{"compound": "BaAgSF", "space_group": "#129", "method": "PBEsol", "remark": "without LO-TO splitting", "highest Γ-point phonon frequency [cm^-1]": 289}
{"compound": "HfTaNb2N4", "space_group": "#99", "method": "PET-OMat-S (machine-learned potential)", "remark": "without LO-TO splitting", "highest Γ-point phonon frequency [cm^-1]": 578}
{"compound": "In2AlP2Sb", "space_group": "#119", "method": "PBEsol", "remark": "without LO-TO splitting", "highest Γ-point phonon frequency [cm^-1]": 379}
{"compound": "tetragonal LaOCl", "space_group": "P4/nmm", "method": "r2SCAN", "remark": "without LO-TO splitting", "highest Γ-point phonon frequency [cm^-1]": 465}
{"compound": "CuAl", "space_group": "#221", "method": "PBEsol", "remark": "without LO-TO splitting", "highest Γ-point phonon frequency [cm^-1]": 256}
{"compound": "L12 YPd3", "space_group": "Pm-3m", "method": "PET-OMAD-S (machine-learned potential)", "remark": "without LO-TO splitting", "highest Γ-point phonon frequency [cm^-1]": 192}
{"compound": "wurtzite ZnSe", "space_group": "#186", "method": "PBEsol", "remark": "without LO-TO splitting", "highest Γ-point phonon frequency [cm^-1]": 216, "lab value": "ZnSe (zinc blende, F-43m): highest zone-centre phonon = 205 cm⁻¹ (powder, 300 K, Raman scattering)"}
{"compound": "rock-salt ZrC", "space_group": "Fm-3m", "method": "PBEsol", "remark": "without LO-TO splitting", "highest Γ-point phonon frequency [cm^-1]": 442, "lab value": "zone-centre TO phonon = 13 THz, or 434 cm⁻¹ (zone-centre optical mode, TO and LO not distinguished)"}
{"compound": "defect chalcopyrite ZnGa2Se4", "method": "PET-OMAD-S (machine-learned potential)", "remark": "without LO-TO splitting", "highest Γ-point phonon frequency [cm^-1]": 253, "lab value": "highest zone-centre phonon = 259 cm⁻¹ (room-temperature Raman)"}
{"compound": "hexagonal diamond Sn", "space_group": "P63/mmc", "method": "PBEsol", "remark": "without LO-TO splitting", "highest Γ-point phonon frequency [cm^-1]": 188, "lab value": "Sn (beta-Sn, body-centred tetragonal, I41/amd): highest zone-centre phonon = 125.1 cm⁻¹ (300 K, Raman scattering)"}
{"compound": "YScInN3", "space_group": "P3m1", "method": "PET-OMat-S+D3(BJ) (machine-learned potential)", "remark": "without LO-TO splitting", "highest Γ-point phonon frequency [cm^-1]": 593}
{"compound": "ZrSiSe", "space_group": "#129", "method": "PBEsol", "remark": "without LO-TO splitting", "highest Γ-point phonon frequency [cm^-1]": 337}